DFT results

Experiment gives RbCuZrS3 (Cmcm) a band gap of 1.44 eV (diffuse reflectance). PBE predicts that RbCuZrS3 (space group Cmcm) has a calculated smallest direct gap of 0.63 eV.
Experiment gives CuTeCl (I41/amd) an optical gap of 1.4 eV (single crystal, 298 K, spectral reflectance). r2SCAN+rVV10 predicts that CuTeCl (space group Pm) has a calculated smallest direct gap of 0.42 eV.
HSEsol gives BaHgO2 (space group P-31m) a calculated smallest direct gap of 3.29 eV, a mass density of 7.40 g/cm³ and an energy relative to competing phases of 70 meV atom⁻¹.
HSE06+D3 gives CsLa2I5 (space group Cmcm) a calculated smallest direct gap of 0.59 eV, a mass density of 5.33 g/cm³ and an energy relative to competing phases of 65 meV atom⁻¹.
HSE06 gives 2H-NaTaS2 a calculated smallest direct gap of 1.89 eV.
r2SCAN predicts that Hg3Te2 (space group P21) has a calculated smallest direct gap of 0.07 eV.
r2SCAN gives potassium tetrafluoroaurate (space group I4/mcm) (no spin) a calculated smallest direct gap of 2.94 eV.
HSE06 predicts that Lu3BO6 (space group Cmc21) has a calculated smallest direct gap of 6.45 eV.